DFT results

According to PBEsol, In$_2$Ga$_2$SbAs$_3$ (P4mm, tetragonal) has a heat of formation of 0.00 eV/atom.

At the PBEsol+DMFT level, Y$_2$CoPdC (P4/mmm, tetragonal) shows a maximum long-time d-shell magnetic moment in the paramagnetic phase of 0.207 Bohr magnetons, a largest instantaneous d-shell magnetic moment of 1.481 Bohr magnetons and a m*/m$_{band}$ of 1.218.

At the PBEsol level, Cd$_6$Si$_2$N (Fm$\bar{3}$m, cubic) (on the lattice of Mg6Si2N) shows a calculated band gap of 0.00 eV.

According to HISS, BaYZn$_4$ (Immm, orthorhombic) (remark: doubtful: it relaxed to a cell whose proportions differ from the given one's by over 8%) has a density of states N(E) averaged over approximately E$_F$ ± 0.2 eV of 0.617 states/eV per atom.

At the HSE06 level, LaTaO$_4$ (I4$_1$/a, tetragonal) (+1.2% biaxial strain in the (001) plane) (remark: without LO-TO splitting) shows an ω$_{max}$(Γ) of 834 cm-1. As measured, unstrained LaTaO4 (P21/c) has a highest zone-centre phonon of 832 cm⁻¹ (polycrystal, 97.5% dense, infrared reflectivity fit).

At the OFR2 level, Ti$_2$Se$_3$ (R$\bar{3}$c, rhombohedral) (-0.5% biaxial strain in the (0001) plane) shows a density of states N(E) averaged over approximately E$_F$ ± 0.2 eV of 0.741 states/eV per atom, an elastic strain energy of 0.507 meV per atom and an avg. in-plane stress (+ = tension) of -0.601 GPa.

At the r2SCAN+SOC level, Sc6In3PN2 (C2/m) shows a heat of formation of -1.23 eV/atom.

According to PBEsol, Cu2HgGeS2Te2 (Fmm2) (-1.6% biaxial strain in the (010) plane) has a softest optical mode frequency at q = 0 (negative if unstable) of 26.46 cm-1.

According to r2SCAN, HgCd$_3$SeTe$_3$ (R3m, rhombohedral) has a softest optical mode frequency at q = 0 (negative if unstable) of 19.09 cm-1.

According to vdW-DF-cx, ZnIr$_2$Sn$_2$ (P$\bar{3}$m1, trigonal) has a calculated band gap of 0.00 eV.

According to HSE06, pyrophanite (TiMnO$_3$) (remark: not the ground state) has a largest atomic spin magnetic moment of 4.366 Bohr magnetons. As measured, it has an ordered moment of 4.6 μB (for Mn, neutron diffraction).

At the rev-vdW-DF2 level, LuRuSn (P4/nmm) shows a calculated band gap of 0.00 eV.

According to rVV10, BiRhCl$_6$ (C2, monoclinic) has a calculated E$_g$ (direct) of 1.365 eV.

At the HSE06 level, MgCd2ZnSe4 (P-42m) shows a calculated E$_g$ (direct) of 2.141 eV and a m$_h$* (harmonic average over directions) of 0.349 m_e.

At the r2SCAN+rVV10 level, Cu$_3$Si (P6$_3$/mmc, hexagonal) shows an average volume per atom of 11.6 Å^3/atom.

According to PBEsol, Hf$_3$MnO (Pm$\bar{3}$m, cubic) has an elastic stiffness coefficient c$_{44}$ of 75.82 GPa, a largest atomic spin magnetic moment of 3.066 Bohr magnetons, a Poisson's ratio ν$_H$ in the Hill approximation of 0.269, a polycrystalline P-wave velocity of 4.641 km s⁻¹, a transverse wave speed c$_T$ in a polycrystalline solid of 2.609 km s⁻¹ and a Θ$_D$ (elastic) of 341.4 K.

At the HSE06 level, Rh$_5$Cd (P4/mmm, tetragonal) shows a K$_0$ of 227 GPa.

According to LDA, SrGa$_2$ (I4$_1$/amd, tetragonal) has a heat of formation of -0.50 eV/atom.

At the HLE17 level, Ag$_2$O$_3$ (Fdd2, orthorhombic) shows a calculated band gap of 0.73 eV.

According to PBEsol, Sn$_3$Pb$_5$O$_{12}$ (P1, triclinic) (+1% biaxial strain in the (001) plane) (remark: without LO-TO splitting) has an ω$_{max}$(Γ) of 597 cm-1.

According to HSE06, B19 WIr (Pmma) (-1.5% biaxial strain in the (100) plane) (remark: without LO-TO splitting) has an ω$_{max}$(Γ) of 204 cm-1.

At the r2SCAN+D3(BJ) level, Sn2TiS3Se3 (P3m1) shows an average volume per atom of 23.3 Å^3/atom.

At the HSE06 level, ZrNbCGe (P$\bar{3}$m1, trigonal) shows a calculated band gap of 0.00 eV.

At the SCAN+rVV10 level, MgIr$_2$Ga (P4/mmm, tetragonal) shows a calculated band gap of 0.00 eV.